First-principles data

| formula | symmetry | case | theory | remark | result | measured |
|---|---|---|---|---|---|---|
| trigonal PtFe2 | P-3m1, no. 164 | - | PBEsol+SOC | - | net magnetic moment 2.01 μB/atom | - |
| monoclinic Mo2TiS6 | Cm, no. 8 | (100) in-plane biaxial strain of +2% | rev-vdW-DF2 | - | volume 18.2 Å³/atom | - |
| tetragonal NiAg2Ir | I4/mmm, no. 139 | lattice fixed to that of IrCo2Ni | PBEsol+DMFT | - | largest lasting moment of a d shell in the paramagnet 0.161 μB; largest instantaneous moment of a d shell 0.964 μB; mass enhancement of the quasiparticles 1.220 | - |
| tetragonal Lu2Ge2O7 | P43212, no. 96 | - | DFT-r2SCAN | - | static dielectric constant 10.8 | - |
| tetragonal Mn4V2GeSi | I4mm, no. 107 | - | MACE-MPA-0 (machine-learned potential) | - | shear modulus (Hill average) 96.97 GPa; Young's modulus (Hill average) 250.3 GPa; highest zone-centre vibration of the computed cell 316.2 cm⁻¹; energy relative to the P4/mmm order with 100% unlike pairs 71.21 meV/atom; Poisson's ratio (Hill average) 0.291; longitudinal speed of sound in a polycrystal 6.656 km/s | - |
| orthorhombic Ga3As2Sb | Immm, no. 71 | - | rev-vdW-DF2 | - | density of states within about 0.2 eV of the Fermi level 0.507 states/eV per atom | - |
| rosiaite (PbSb2O6) | - | - | rSCAN | - | mean electron effective mass 0.40 m_e | - |
| tetragonal WO3 | P-421m, no. 113 | - | DFT-PBEsol | - | volume 14.0 Å³/atom | WO3 (P21/c): volume 13.24 Å³/atom (diffraction) |
| tetragonal MoSrS4 | I41/amd, no. 141 | - | DFT-HSE06 | - | computed smallest direct gap 1.886 eV; hole mass (harmonic mean over directions) 1.910 m_e | - |
| rhombohedral Sb2Se2S | R3m, no. 160 | - | TASK | - | computed band gap 0.73 eV | Sb2Se2S (alloy, Pnma): band gap 1.25 eV (nanostructure, optical absorption) |
| tetragonal Sc2Ca3O7 | I4/mmm, no. 139 | - | DFT-PBEsol | - | formation energy -2.80 eV/atom | - |
| Cd4Co | Ibam | - | DFT-PBEsol | without LO-TO splitting | highest zone-center phonon frequency 279 cm-1 | - |
| trigonal Al2CuNi3Hf2 | P3m1, no. 156 | pressure: 9 GPa | DFT (LDA) | - | computed band gap 0.00 eV | - |
| monoclinic CaSrBa2Li4P4 | C2/m, no. 12 | uniaxial strain ∥ [100]: +1.5% | PET-OMat-S (machine-learned potential) | - | energy relative to the unstrained cell 0.831 meV/atom; uniaxial stress, positive in tension 0.764 GPa | - |
| L1₂-ordered AgPt3 | - | - | DFT (LDA) | doubtful | density of states within about 0.2 eV of the Fermi level 0.951 states/eV per atom | - |
| B20 MnSi | - | uniaxial strain ∥ [001]: +1.5% | DFT-PBEsol | - | density of states within about 0.2 eV of the Fermi level 0.687 states/eV per atom; spin polarisation near the Fermi level -37.08 %; largest spin moment on one atom 0.948 μB; energy relative to the unstrained cell 2.650 meV/atom; uniaxial stress, positive in tension 5.150 GPa | unstrained MnSi (B20, P213): ordered moment 0.4 μB (for Mn, approximate, helical ordered state) |